2H-TaSe2 (space group P63/mmc, hexagonal) by r2SCAN -> calculated direct band gap 0.29 eV
Al4Si3O12 (space group I222, orthorhombic) by r²SCANh -> calculated direct band gap 7.05 eV, density 3.74 g cm⁻³, energy above the convex hull of competing phases 82 meV per atom
Mn3H4As2O8 (space group P-3, trigonal) by r²SCAN+U+rVV10 -> calculated direct band gap 2.23 eV
Cd2SrAs2 (space group P-3m1, trigonal) by HSE06 -> calculated direct band gap 0.93 eV, calculated band gap in the presence of spin-orbit coupling 0.82 eV
MgSe (space group P63/mmc) by HSE06 -> calculated direct band gap 2.93 eV, calculated band gap in the presence of spin-orbit coupling 2.90 eV [expt.: MgSe (zinc blende, F-43m): band gap 4.05 eV (300 K); MgSe (zincblende, F-43m): band gap 4.0 eV]
Al6Ca4O12S (space group I-43m, cubic) by HSE06 -> calculated direct band gap 4.95 eV
CsSbS2 (space group C2/c) by HSE06 -> calculated direct band gap 2.55 eV, calculated band gap in the presence of spin-orbit coupling 2.50 eV
CuPb3K5I12 (space group P1, triclinic) by HSEsol -> calculated direct band gap 3.29 eV, density 4.12 g cm⁻³, energy above the convex hull of competing phases 33 meV per atom
Ta2O5 (space group C2/c) by r2SCAN -> calculated direct band gap 3.86 eV [expt.: Ta2O5 (Amm2): band gap 4.0 eV (powder, diffuse reflectance)]
H4OCdCl2BrF (space group C2/m, monoclinic) by HSE06 -> calculated direct band gap 4.06 eV, calculated band gap in the presence of spin-orbit coupling 4.05 eV
Sb2O5 (space group C2/c, monoclinic) by HSE06 -> calculated direct band gap 2.36 eV
K6MnSe4 (space group P63mc) by HSE06 -> calculated direct band gap 2.53 eV